Computed values

[r2SCAN meta-GGA] LaNi2AsN (Cmcm): shear modulus G = 78 GPa, Young's modulus of elasticity = 200 GPa
[HSE06 hybrid DFT] sodium indate (NaInO2) (R-3m): calculated band gap = 3.6 eV; vs measured: band gap = 3.85 eV (powder, diffuse reflectance)
[a learned potential, on slabs that it relaxed and DFT didn't] Y8Si11 (Imm2): area-weighted surface energy of the Wulff shape (MLIP-relaxed slabs, no DFT relaxation) = 1.34 J m⁻², surface area share of the dominant form in the equilibrium morphology (slabs relaxed by ML potential, not DFT) = 48 %, flatness of the Wulff polyhedron based on surface slabs relaxed only with a machine-learned force field = 1.09, elongation of the equilibrium crystal shape from slabs relaxed with a machine-learned potential rather than DFT = 1.09, Wulff particle sphericity Ψ (surface slabs relaxed by a machine-learning force field, not DFT) = 0.94
[HSE06 hybrid DFT] samarium dititanate (Sm2Ti2O7) (Fd-3m) (remark: 4f levels left out): calculated band gap = 4.5 eV; vs measured: band gap = 3.5 eV
[HSE06 hybrid DFT] tin dithiocyanate (Sn(SCN)2) (P-1): calculated band gap = 3.2 eV; vs measured: optical gap = 3.37 eV (powder, diffuse reflectance)
[r2SCAN meta-GGA] CrRh18Zn10B8 (P4/mbm), interstitial H: binding energy of a single interstitial H atom = -0.02 eV, V(host + one H atom) − V(host) = 3.9 Å³, net spin moment change of the simulation cell after inserting one hydrogen atom = 0.00 μ_B
[r2SCAN meta-GGA] Sc2GeTe4 (R-3m): shear modulus G = 16 GPa, Young's modulus of elasticity = 40 GPa
[r2SCAN meta-GGA] PtGaO4 (Cmmm): volume per atom = 10 Å³/atom
[r2SCAN meta-GGA] Tb2CoAl4Ge2 (I4/mmm): ρ = 6.34 g/cm3, energy relative to competing phases = -57 meV per atom, Fermi-level density of states = 0.20 per eV per atom
[HSE06 hybrid DFT] Sr3IrO6 (P21/c): calculated smallest direct band-gap energy Eg,dir = 2.08 eV
[r2SCAN meta-GGA] Nb4AlSb2 (I4/mcm): average formation energy E_f for a vacancy set = 2.59 eV
[r2SCAN meta-GGA] YCo2Ge2 (001) surface (I4/mmm): workfunction = 2.9 eV
[HSE06 hybrid DFT] Bi16ZrO19(SO3)7 (P1): calculated smallest direct band-gap energy Eg,dir = 3.66 eV, calculated Eg^SOC = 3.06 eV, ρ = 7.08 g/cm3, energy relative to competing phases = 107 meV per atom
[r2SCAN meta-GGA] Y2In (P63/mmc), (11-24) surface (remark: perhaps lowered by a distortion): E_surf = 1.0 J m⁻²
[an optimally tuned hybrid (PBE-based)] dolomite-type SrSn(BO3)2 (R-3): tuned short-range exact-exchange mixing parameter = 31.8 %, spatial spread of the Wannier orbital on which the hybrid functional is tuned = 0.93 Å²
[r2SCAN meta-GGA] Pb2SiO6 (Ibam): volume per atom = 17 Å³/atom
[r2SCAN meta-GGA] Magnéli phase Ti9O17: ρ = 4.27 g/cm3, energy relative to competing phases = 4 meV per atom, E_coh = 6.78 eV per atom, Fermi-level density of states = 0.24 per eV per atom
[HSE06+D3] Mg7In8SnSe16S4 (P3m1): heat of formation = -1.0 eV per atom
[r2SCAN meta-GGA] Pd5Ag2Sn (I4/mmm), (001) surface: E_surf = 1.4 J m⁻²
[r2SCAN meta-GGA] ZrAsTe (Immm): heat of formation = -1.0 eV per atom
[r2SCAN+U+rVV10] PdNb2O6 (100) surface (C2/c): E_surf = 0.5 J m⁻²
[a search for surface states (r2SCAN)] Sr2Mg(BO3)2 (C2/m): calculated extension of filled surface states into the gap from the valence band edge = 0.19 eV
[RPBE] Zr2ZnN (P63/mmc), slab: large (remark: −1.31 eV on another face): adsorption energy of atomic hydrogen at the GGA-RPBE level = -0.88 eV
[r2SCAN+rVV10] La2BiTe (R-3m): heat of formation = -1.6 eV per atom
[HSE06 hybrid DFT] Ba24W7MoO48 (Fm-3m): volume per atom = 17 Å³/atom
[r2SCAN meta-GGA] Na2GeS3 (P21/c): bulk modulus B0 = 21 GPa
[r2SCAN+rVV10] 27R-SiC (R3m), (11-20) surface: E_surf = 3.3 J m⁻²; vs measured: SiC (phase not stated): mean surface energy = 2.8 J/m² (ceramic)
[r2SCAN+rVV10] HgBiAs (P3m1): bulk modulus B0 = 30 GPa
[r2SCAN meta-GGA] Ti2CN (P4/mmm), V as a dilute alloying solute: solution energy of V on the Ti site = -0.85 eV, enthalpy of solution of V substituting for Ti at the solubility limit = 0.36 eV, volume change per V atom substituting for Ti = -2.1 Å³
[r2SCAN meta-GGA] MgZnSeS (P3m1): heat of formation = -1.2 eV per atom
[RPBE] chalcopyrite CuAlS2 (I-42d), (110) surface: adsorption energy of atomic hydrogen at the GGA-RPBE level = 0.60 eV
[G0W0 with spin-orbit coupling] Dion–Jacobson layered perovskite CsSr2Nb3O10: calculated band gap = 3.3 eV